Calculated properties

[HSE06] Tb2SnSe4 (space group No. 10) (remark: without LO-TO splitting): ω_max(Γ) = 175 1/cm
[r2SCAN+rVV10] CdInSbTe (space group No. 160): a-axis lattice thermal conductivity at room temperature (r2SCAN, phonon BTE) = 5.42 W/m-K, lattice thermal conductivity along the b axis at room temperature (BTE, r2SCAN) = 5.42 W/m-K, κL along c at room temperature (r2SCAN-BTE) = 5.07 W/m-K, phonon MFP at 50% of cumulative κL at room temperature from the Boltzmann transport equation with r2SCAN = 106.7 nm, direction-averaged phonon thermal conductivity of the isotopically pure crystal at room temperature from the Boltzmann transport equation with r2SCAN = 5.36 W/m-K, 4ph scattering rate Γ_4ph normalised by the total rate for heat-carrying modes at room temperature (BTE with r2SCAN force constants) = 26.0 %
[r2SCAN] defect chalcopyrite mercury gallium selenide: heat of formation = -0.60 eV/atom
[r2SCAN] Li2AgGa2 (space group No. 166): net magnetic moment μ = 0.00 μB per atom
[r2SCAN] tricalcium aluminate (Ca3Al2O6) (space group No. 167): shear elastic modulus = 51 GPa, elastic modulus = 133 GPa [experiment: Ca3Al2O6 (Pa-3): Young's modulus = 145 GPa]
[r2SCAN] HoTiFe8Co3 (space group No. 44), (031) slab: E_surf = 2.28 J/m2
[HSE06] ordered Ga0.875Al0.125N (space group No. 156): heat of formation = -0.68 eV/atom
[r2SCAN+rVV10, harmonic] germanium(IV) sulfide (GeS2) (space group No. 72): min. optical phonon freq. at Γ (DFT-r2SCAN, neg. if imag.) = 78 1/cm, highest Γ-point phonon frequency without LO-TO splitting (r2SCAN) = 455 1/cm, min. cell-doubling phonon freq. (r2SCAN, imaginary as negative) = 17 1/cm, wavenumber of the largest imaginary mode at the r²SCAN level (written as negative, 0 if absent) = 0 1/cm, ω_max (r2SCAN) = 455 1/cm, average phonon frequency (r2SCAN) = 234 1/cm
[r2SCAN] Zr2Ge (space group No. 140), (321) slab: E_surf = 2.10 J/m2
[r2SCAN with the gap of HSE06, with independent particles] zinc germanate (Zn2GeO4) (space group No. 148): max. principal optical refractive index extrapolated to zero photon energy = 1.76, effective single-oscillator energy = 9.7 eV
[r2SCAN] Ba10Bi4O3 (space group I4/mmm), (101) surface: E_surf = 0.40 J/m2
[r2SCAN+rVV10] olivine lithium magnesium phosphate: cell volume per atom = 9.8 A^3/atom [experiment: volume = 10.05 Å³/atom (diffraction)]
[r2SCAN] TiGe4O10 (space group No. 2), (100) slab: E_surf = 1.11 J/m2
[r2SCAN+DMFT at 600 K with a fixed double counting] YCo3Ga2 (space group No. 191) (remark: with mostly assumed scattering): κel (DMFT, PM phase, T = 600 K) = 21.8 W/m-K
[r2SCAN+rVV10] Bi4As3Se (space group No. 6): net magnetic moment μ = 0.00 μB per atom
[r2SCAN] ordered SrGa1.5Al0.5 (space group No. 187): heat of formation = -0.53 eV/atom
[DD-r2SCANH with spin-orbit coupling] zinc-blende CdTe (space group F-43m): calculated band gap = 1.57 eV [experiment: band gap = 1.44 eV (cubic, direct)]
[r2SCAN] KBa4Bi3O (space group No. 140): cell volume per atom = 38.4 A^3/atom [experiment: volume = 37.22 Å³/atom (293 K, diffraction)]
[r2SCAN+rVV10] InTi3Se6 (space group Cm): density = 4.86 g/cm³, energy relative to competing phases = 45 meV/atom, cohesive energy = 4.53 eV/atom, electronic DOS g(EF) = 0.40 per eV per atom
[Boltzmann equation in r2SCAN] NaGd4S5 (space group I4/m), temperature: 300: mean fractional phonon linewidth ⟨Γ/ω⟩ at room temperature from r²SCAN = 0.9 %, fractional contribution of intermode tunnelling to κph at room temperature from the phonon Boltzmann equation in r2SCAN = 0.00 %
[r2SCAN+rVV10] Sb2OSeS (space group No. 12): incompressibility = 30 GPa
[r2SCAN] V5C2 (space group No. 15), (30-1) slab: E_vac − EF = 4.06 eV
[r2SCAN+rVV10, quasi-harmonic to first order] CaGeSe2 (space group No. 6): r2SCAN thermal pressure coefficient at room temperature = 1.53 MPa/K, average Grüneisen parameter at room temperature (r2SCAN) = 0.97
[r2SCAN+rVV10, with independent particles] Ta2NiS4 (space group No. 164): imaginary refractive index k of the film at 365 nm = 1.60, refractive index n of the film at 365 nm = 3.40